Calculated properties

According to DFT (r2SCAN), MgRh2Y2 (Immm, no. 71) has a volume per atom of 20.8 Å3/atom.
At the DFT (r2SCAN) level, PSbSiZn (I212121, no. 24) shows a volume per atom of 22.9 Å3/atom.
According to r²SCAN+rVV10, CuGe2Hf (P4/nmm, no. 129) has a volume per atom of 16.0 Å3/atom.
According to DFT (r2SCAN), AlYZn (P63/mmc, no. 194) has a volume per atom of 20.7 Å3/atom.
Experiment gives SrCu2GeS4 (P32) a volume of 20.81 Å³/atom (diffraction). According to hybrid DFT (HSE06), SrCu2GeS4 (P3221) has a volume per atom of 21.0 Å3/atom.
At the DFT (r2SCAN) level, Ag4Au4Ba3 (Immm, no. 71) shows a volume per atom of 27.0 Å3/atom.
In the lab, HoNiGa4 (Cmcm) shows a volume of 16.76 Å³/atom (diffraction). At the DFT (r2SCAN) level, HoNiGa4 (Cmcm) shows a volume per atom of 16.6 Å3/atom.
According to DFT (r2SCAN), O6RaV2 (Pnma, no. 62) has a volume per atom of 14.3 Å3/atom.
According to r²SCAN+rVV10, CsGaSe2-mC16 has a volume per atom of 33.3 Å3/atom.
At the r²SCAN+rVV10 level, CdInPSe (R3m) shows a volume per atom of 26.8 Å3/atom.
At the DFT (r2SCAN) level, CuAu-type CuGaTe2 shows a volume per atom of 27.3 Å3/atom.
According to DFT (r2SCAN), Ca2Ge3O8 (C2/m) has a volume per atom of 11.6 Å3/atom.
According to r²SCAN+rVV10, Mg2AsN3 (Cmc21) has a volume per atom of 11.9 Å3/atom.
According to DFT (r2SCAN), NO14Ru14Zr42 (P1, no. 1) (no spin) has a volume per atom of 16.7 Å3/atom.
At the DFT (r2SCAN) level, AlLa3S7Zn (P63, no. 173) shows a volume per atom of 23.3 Å3/atom.
According to r²SCAN+rVV10, RuTeSe (P213) has a volume per atom of 19.8 Å3/atom.